First-principles data

PBEsol predicts that NiTmSb (space group F-43m) has a cell volume per atom of 20.4 Å³/atom. In the lab, it shows a volume of 20.26 Å³/atom (diffraction).
PBEsol predicts that cobalt monosilicide (space group P6$_3$/mmc) (wurtzite-type initial configuration) has a cell volume per atom of 14.4 Å³/atom.
SevenNet-0 (machine-learned potential) gives TiScN$_2$ (space group P4/mmm) a cell volume per atom of 10.6 Å³/atom.
PET-OMAD-S+D3(BJ) (machine-learned potential) predicts that MgCd4O5 (space group Cm) has a cell volume per atom of 14.9 Å³/atom.